We ran HSE06@PBE on ordered InSe0.25S0.75 (P3m1, no. 156) and found that its calculated smallest direct gap is 1.355 eV.
We ran DFT (PBE) on ordered Mg0.5Zn0.5S0.5Se0.5 (Pmm2, no. 25) (+2% uniaxial deformation along [001]) and found that its distance from magnesium to the furthest atom in its first coordination sphere is 2.571 angstrom and its average strain perpendicular to the loading direction is -0.747 %.
We ran DFT (PBEsol) on ordered Hf0.5Ti0.5TaSi4 (Pm, no. 6) (biaxial ε∥ = -3.6%, (001) plane) and found that its calculated band gap is 0.0 eV.
When orthorhombic vanadium(III) phosphate (Cmcm, no. 63) is calculated with DFT (PBEsol) (remark: not the ground state), the ρ is 3.796 g/cm³, the ⟨dNN⟩ is 1.607 angstrom, the unit-cell parameter a is 5.207 angstrom, the lattice constant b is 7.813 angstrom, the c is 6.277 angstrom and the mean distance d_avg of the 6 nearest atoms from the V site is 2.019 angstrom. In experiments on it, a = 5.232, b = 7.774, c = 6.285 Å (X-ray diffraction, on the paper's own axes).
We ran PBE0 on ordered Sc0.5Ga0.5N (P3m1, no. 156) (remark: doubtful: it includes the strain energy of another functional's geometry) and found that its total energy with respect to the P-3m1-ordered phase is -1.506 meV per atom.
We ran HSE06@PBE on ordered Cd0.25Hg0.25Zn0.5S (P3m1, no. 156) (external pressure of 8 GPa) and found that its calculated band gap is 1.8 eV.
We ran TPSS on B2NP (R3m, no. 160) and found that its calculated smallest direct gap is 1.375 eV.
We ran rSCAN on Cu2V2O7 (copper pyrovanadate) (C2/m, no. 12) and found that its magnetization M is 0.0 μ_B/atom.
When L12 NiFe3 is calculated with DFT (PBE) (remark: doubtful), the mean carrier speed at the Fermi energy is 2.597 10⁵ m/s.
We ran GFN1-xTB (tight binding) on ordered GaP0.4As0.6 (I-4m2, no. 119) and found that its mean atomic volume is 23 Å³ per atom.
When Ni4Ta3 (R-3, no. 148) is calculated with PET-OMat-S (machine-learned potential), the bulk modulus B0 is 210 GPa.
We ran DFT (PBE) on D022 NbPd3 (I4/mmm) (-1.2% biaxial strain in the (100) plane) and found that its density of electronic states g(E) within roughly 0.2 eV on either side of the Fermi level is 0.481 states/eV per atom, its mean carrier speed at the Fermi energy is 4.497 10⁵ m/s, its energy relative to the unstrained structure is 3.363 meV per atom and its mean in-plane stress (negative in compression) is -3.046 GPa.